Computed values

## GeO (Cmce)
DFT-LDA results
remark: doubtful: it includes the strain energy of another functional's geometry
formation energy per atom: -1.23 eV atom⁻¹
expt.: GeO (phase not stated): formation enthalpy -261.9 kJ/mol (298 K)

## dilithium cuprate (C2/c)
DFT-LDA results
formation energy per atom: -1.50 eV atom⁻¹
expt.: Li2CuO2 (Immm): formation enthalpy -780.6 kJ/mol (powder, 298 K, HCl solution calorimetry at room temperature)

## NiGe (P63/mmc)
DFT (PBE) results
remark: doubtful: it includes the strain energy of another functional's geometry
formation energy per atom: -0.27 eV atom⁻¹

## Ge5 Si5 Sn2 (P1)
DFT-LDA results
remark: doubtful: it includes the strain energy of another functional's geometry
formation energy per atom: 0.09 eV atom⁻¹

## Cr2 Er2 Ga5 V2 (Ibam)
DFT (PBE) results
formation energy per atom: -0.17 eV atom⁻¹

## Co1 Fe2 Rh1 (Cmmm)
DFT (PBEsol) results
formation energy per atom: 0.01 eV atom⁻¹

## cubic LaCuO3, starting from the P4/mmm structure
SevenNet-l3i5 (machine-learned potential) results
formation energy per atom: -1.98 eV atom⁻¹

## Cl1 Hg1 I1 (P-4m2)
SevenNet-l3i5+D3(BJ) (machine-learned potential) results
remark: doubtful: it relaxed to a cell whose proportions differ from the given one's by over 8%
formation energy per atom: -0.61 eV atom⁻¹

## Al1 Ba2 S6 V1 (P4/mmm)
DFT (PBE) results
formation energy per atom: -1.23 eV atom⁻¹

## C3 Nb1 Ta2 V1 (R3m)
MACE-MPA-0 (machine-learned potential) results
formation energy per atom: -0.58 eV atom⁻¹

## NaMgBO3 (C2/c)
DFT (r2SCAN) results
formation energy per atom: -2.62 eV atom⁻¹

## VReS2Te2 (P-6m2)
PBE+D3(BJ) results
formation energy per atom: -0.42 eV atom⁻¹

## Al2 Co1 Pt1 (P4/mmm)
AM05 results
remark: doubtful: it includes the strain energy of another functional's geometry
formation energy per atom: -0.76 eV atom⁻¹

## C1 Eu1 Ni3 (Imma)
PBE+U results
formation energy per atom: -0.06 eV atom⁻¹

## Al1 N3 Sc1 Y1 (I4mm)
DFT (PBEsol) results
formation energy per atom: -1.55 eV atom⁻¹

## CsCl-type CuZr
PET-OMat-S (machine-learned potential) results
formation energy per atom: -0.12 eV atom⁻¹

## Ga2AlBN4 (Cm)
DFT (r2SCAN) results
remark: doubtful: it includes the strain energy of another functional's geometry
formation energy per atom: -0.50 eV atom⁻¹

## Al1 Cu3 (Pmmm)
SevenNet-0 (machine-learned potential) results
formation energy per atom: -0.16 eV atom⁻¹
expt.: Al1 Cu3 (phase not stated): formation enthalpy -16.8 kcal/mol (298 K)

## N2 Sr1 Ti1 (P4/nmm)
AM05 results
formation energy per atom: -1.66 eV atom⁻¹

## In2PSb (P3m1)
DFT (r2SCAN) results
formation energy per atom: -0.24 eV atom⁻¹

## MoWO5 (Amm2)
vdW-DF-cx results
remark: doubtful: it includes the strain energy of another functional's geometry
formation energy per atom: -2.07 eV atom⁻¹

## Ge2 Si1 (I4/mmm)
PW91 results
formation energy per atom: 0.44 eV atom⁻¹

## Hg4 S1 Se1 Te2 (P3m1)
MACE-MPA-0 (machine-learned potential) results
formation energy per atom: -0.16 eV atom⁻¹

## Cr1 Ga1 P1 (P-62m)
DFT (PBEsol) results
formation energy per atom: -0.09 eV atom⁻¹